{"formula": "MnFeAs", "sg": "No. 36", "xc": "r2SCAN", "maximum local magnetic moment [μB]": 3.75, "spontaneous magnetization [T]": 0.00, "spin polarization ratio at the Fermi energy (absolute value) [%]": 0.00, "observed": "MnFeAs (tetragonal, P4/nmm): ordered moment = 3.6 μB (for Mn, 290 K)"}
{"formula": "Ni2ScNbO6", "sg": "No. 146", "xc": "r²SCAN+U", "maximum local magnetic moment [μB]": 1.68, "spontaneous magnetization [T]": 0.00, "energy of the lowest non-ferromagnetic order relative to the ferromagnetic state [meV per magnetic atom]": -14}
{"formula": "Ga3TiO6", "sg": "No. 2", "xc": "r²SCAN+U", "maximum local magnetic moment [μB]": 0.69, "spontaneous magnetization [T]": 0.00, "energy of the lowest non-ferromagnetic order relative to the ferromagnetic state [meV per magnetic atom]": -4}
{"formula": "CrCl", "sg": "No. 139", "xc": "r2SCAN", "maximum local magnetic moment [μB]": 4.15, "spontaneous magnetization [T]": 0.00, "energy of the lowest non-ferromagnetic order relative to the ferromagnetic state [meV per magnetic atom]": -83}
{"formula": "CuVF4", "sg": "No. 14", "xc": "r²SCAN+U", "maximum local magnetic moment [μB]": 1.89, "spontaneous magnetization [T]": 0.33, "spin polarization ratio at the Fermi energy (absolute value) [%]": 100, "energy of the lowest non-ferromagnetic order relative to the ferromagnetic state [meV per magnetic atom]": -20}
{"formula": "NdHfAl2", "sg": "No. 166", "xc": "r2SCAN", "remark": "4f moments left out", "maximum local magnetic moment [μB]": 0.29, "spontaneous magnetization [T]": 0.01, "spin polarization ratio at the Fermi energy (absolute value) [%]": 3, "energy of the lowest non-ferromagnetic order relative to the ferromagnetic state [meV per magnetic atom]": 17}
{"formula": "Fe3CoBe16Si4", "sg": "No. 215", "xc": "r2SCAN", "maximum local magnetic moment [μB]": 0.40, "spontaneous magnetization [T]": 0.06, "spin polarization ratio at the Fermi energy (absolute value) [%]": 97, "energy of the lowest non-ferromagnetic order relative to the ferromagnetic state [meV per magnetic atom]": 16}
{"formula": "NaCaOsSiO6", "sg": "No. 4", "xc": "HSE06", "maximum local magnetic moment [μB]": 1.30, "spontaneous magnetization [T]": 0.00, "energy of the lowest non-ferromagnetic order relative to the ferromagnetic state [meV per magnetic atom]": -59}
{"formula": "FeS", "sg": "No. 136", "xc": "r²SCAN+rVV10", "maximum local magnetic moment [μB]": 3.06, "spontaneous magnetization [T]": 0.00, "energy of the lowest non-ferromagnetic order relative to the ferromagnetic state [meV per magnetic atom]": -207, "observed": "FeS (P-62c): ordered moment = 3.21 μB (for Fe)"}
{"formula": "Ti3FeC4", "sg": "Cmmm", "xc": "r2SCAN", "maximum local magnetic moment [μB]": 1.92, "spontaneous magnetization [T]": 0.00, "spin polarization ratio at the Fermi energy (absolute value) [%]": 0.00, "energy of the lowest non-ferromagnetic order relative to the ferromagnetic state [meV per magnetic atom]": -15}
{"formula": "ReCoCu2AuGe", "sg": "No. 156", "xc": "r2SCAN", "maximum local magnetic moment [μB]": 1.78, "spontaneous magnetization [T]": 0.39, "spin polarization ratio at the Fermi energy (absolute value) [%]": 2, "energy of the lowest non-ferromagnetic order relative to the ferromagnetic state [meV per magnetic atom]": 101}
{"formula": "MnZr3N5", "sg": "No. 8", "xc": "r2SCAN", "remark": "the magnetic order is undecided", "maximum local magnetic moment [μB]": 3.12, "spontaneous magnetization [T]": 0.00, "spin polarization ratio at the Fermi energy (absolute value) [%]": 0.00}